First-principles data

formula; space group; theory; calculated band gap [eV]; expt.
monoclinic Cu₂SiS₃; -; hybrid DFT (HSE06); 2.46; band gap = 2.56 eV (powder)
Ag3BO3; R-3c; DD-r2SCANH with spin-orbit coupling; 2.79; -
cesium nitrite; No. 152; hybrid DFT (HSE06); 4.24; -
BaU2O7; I41/amd; hybrid DFT (HSE06); 4.02; -
CN; No. 58; DFT (r2SCAN); 4.10; -
cubic perovskite CaSnO3; Pm-3m; hybrid DFT (HSE06); 3.55; CaSnO3 (orthorhombic perovskite, Pnma): band gap = 4.4 eV
Mg₂ZnSeS₂; No. 36; DD-RSH-CAM with spin-orbit coupling; 4.67; -
Ti₄MoCo₃; No. 123; DFT (r2SCAN); 0.00; -
double perovskite YNMO; -; hybrid DFT (HSE06); 3.02; band gap = 1.68 eV (monoclinic B-site ordered double perovskite, ceramic, UV-visible absorption)
potassium lutetium double phosphate; No. 147; r2SCAN0; 8.07; -
Sr₂In₂SeS₄; No. 164; HSE06+D3; 0.96; -
MgCdSe₂; No. 115; hybrid DFT (HSE06); 2.49; -